Calculated properties

HISS run on ScNb2B4 (Immm), (100) surface, thickness t = 7.8 Å finished: calculated band gap = 0.0 eV
hybrid DFT (HSE06) run on Ba2SrCaTi4O12 (I4mm) finished: calculated band gap = 3.3 eV
HSE06@PBE run on Sb4S3Se3 (Pmc2_1) finished: calculated band gap = 1.4 eV [experiment: Sb4S3Se3 (alloy, Pnma): band gap = 1.33 eV (nanostructure, optical absorption)]
r2SCAN+D3(BJ) run on 4Hb-TaS2, sheet, layer number N = 1 finished: calculated band gap = 0.0 eV
GW (G0W0@PBEsol) run on YAl2InN4 (P2/m) finished: calculated band gap = 2.2 eV
hybrid DFT (HSE06) run on Pd2AgCu3, (101) film, about 8 Å thick ({310} on the underlying cubic axes), with Ni for the outermost Cu finished: calculated band gap = 0.0 eV
hybrid DFT (HSE06) run on SrSbO2Cl (P21/m), (010) surface, 8.3 Å film finished: calculated band gap = 4.2 eV
DFT (LDA) run on CaZrV2O8 (I-4m2) finished: calculated band gap = 2.4 eV